Calculations on the (11-20) surface of GaScN2 (R3m) (9.9 Å film) with LDA (remark: doubtful: it includes the strain energy of another functional's geometry) yield a surface formation energy of 1.67 J m⁻².
Calculations on tetragonal InYN2 (I4_1/amd) with PET-MAD-S 1.6 (machine-learned potential) yield an average volume per atom of 13.6 Å^3/atom.
Calculations on trigonal ordered Mg0.25Zn0.75I2 (P-3m1) with LDA yield a hole effective mass m_h* harmonically averaged over directions of 0.541 m_0, a Voigt–Reuss–Hill shear modulus of 16.60 GPa, a Hill-averaged Young's modulus of 42.67 GPa, an elastic stiffness constant C11 of 72.57 GPa, an elastic stiffness constant C12 of 26.76 GPa and an elastic stiffness constant C13 of 17.31 GPa.
With GGA-PBE, we obtain for hexagonal Au5Eu (P6/mmm) a net magnetic moment μ of 1.16 μB/atom. When Au5Eu (P6/mmm) is measured, the net moment is 1.17 μB/atom (at 2 K, by magnetisation measurements, on a single crystal).
Calculations on hexagonal Hf3As2S3 (10-10) (P-62m) (18.5 Å slab) with GGA-PBEsol yield a surface formation energy of 1.57 J m⁻².
Calculations on monoclinic Al2InSc2N5 (C2/m) with PET-OMAD-S (machine-learned potential) (remark: without LO-TO splitting) yield a highest-frequency Γ mode without LO–TO splitting of 672 cm⁻¹.
With HSE06@PBE, we obtain for an In atom occupying a Ga lattice site in rhombohedral ordered Ga0.5Al1.5O3 (R3) (1/4 substitution) a calculated largest spacing between adjacent energy levels near the Fermi level of 6.255 eV and a calculated HOMO-LUMO energy gap ΔE_HL of 6.255 eV. Measurements on Ga0.5Al1.5O3 (alloy, R-3c) find a band gap of 7.88 eV (film, XPS energy-loss onset).
Calculations on a Zn atom occupying a Li lattice site (4-fold site) in monoclinic LiH2N (C2) (1/8 substitution) with GGA-PBEsol yield an a-axis length of 7.311 Å, a cell parameter along the b axis of 10.19 Å, a unit-cell parameter c of 5.154 Å, a mean dopant-site bond length (CN = 4) of 2.041 Å and a change in average atomic volume of 11.19 %.
Calculations on Sr4Te3Se (Pm-3m) with GGA-PBEsol yield a density of 4.857 g/cm³, a ⟨d_NN⟩ of 3.262 Å, an a-axis length of 6.524 Å, a mean nearest-neighbour (NN) distance of tellurium for a coordination number of 6 of 3.262 Å and a mean nearest-neighbour (NN) distance of selenium for a coordination number of 6 of 3.262 Å.
Calculations on a 2D form of orthorhombic AlAuSe2 (Pmn2_1) (number of layers: 1) with HSE06@PBE yield a calculated E_gap of 1.42 eV.
With LAK, we obtain for the (110) surface of LiI (Fm-3m) (6.3 Å film) a calculated E_gap of 3.68 eV. Experiment gives bulk LiI (NaCl structure, Fm-3m) a band gap of 6.1 eV.
With SevenNet-l3i5 (machine-learned potential), we obtain for alpha-tin monoxide (P4/nmm) (remark: doubtful: it includes the strain energy of another functional's geometry) an E_form of -1.27 eV per atom. In the lab, it shows a formation enthalpy of -70.7 kcal/mol.
With MACE-MPA-0 (machine-learned potential), we obtain for the (10-10) surface of wurtzite InSb (P63mc) (15.9 Å film) a surface formation energy of 0.37 J m⁻².
Calculations on a neutral Ge vacancy in GeSnSSe (R3m) (28-atom cell) with r²SCAN (remark: doubtful: it relaxed to a cell whose proportions differ from the given one's by over 8%) yield a calculated largest spacing between adjacent energy levels near the Fermi level of 0.511 eV and a calculated HOMO-LUMO energy gap ΔE_HL of 0.000 eV.
Calculations on a neutral Sc-on-Ru antisite defect in rhombohedral RuSc (R-3m) (biaxially strained by +2% in the (111) plane, cell of 32 atoms) with r²SCAN yield a N(E) within ~0.4 eV of E_F of 0.623 states/eV per atom.
With optB88-vdW, we obtain for Zr substituting for Hf in HfTaC2 (R-3m) (1 in 7) a N(E) within ~0.4 eV of E_F of 0.263 states/eV per atom.
Calculations on Mg2CdZnO4 (P3m1) with LDA (remark: doubtful) yield an average ε_∞ of 4.202.
Calculations on orthorhombic Sn8LaSr (Amm2) with GGA-PBEsol yield a mean nearest-neighbour (NN) distance of lanthanum for a coordination number of 13 of 3.451 Å.
With PET-OMat-S (machine-learned potential), we obtain for a Bi atom occupying an Y lattice site (site 1 of 2) in rhombohedral AlY2LaO6 (R3) (1/6 substitution) a substitutional energy of 6.12 eV.
With RPBE, we obtain for the (0001) surface of α-quartz SiO2 (P3221) (5.5 Å film) a calculated min. direct gap of 3.726 eV. In experiments on bulk SiO2 (P42/mnm), the optical gap is 8.75 eV (single crystal, 290 K, optical absorption threshold).
With GGA-PBE, we obtain for a 2D form of SnNbS4 (remark: doubtful) a N(E) within ~0.4 eV of E_F of 0.348 states/eV per atom.
With GGA-PBEsol, we obtain for a La atom occupying a Th lattice site in cubic Laves phase Ir2Th (1/8 substitution) a N(E) within ~0.4 eV of E_F of 0.817 states/eV per atom.
Calculations on a Bi atom occupying a Ge lattice site in a sheet of GeTiO3 (1/6 substitution) with MACE-MPA-0 (machine-learned potential) yield a substitutional energy of 1.09 eV.
With GGA-PBE, we obtain for orthorhombic Ti2N2O (Cmc2_1) an a-axis length of 10.09 Å, a cell parameter along the b axis of 6.052 Å, a unit-cell parameter c of 5.466 Å, a density of 2.780 g/cm³, a ⟨d_NN⟩ of 1.859 Å and a mean nearest-neighbour (NN) distance of oxygen for a coordination number of 2 of 1.825 Å.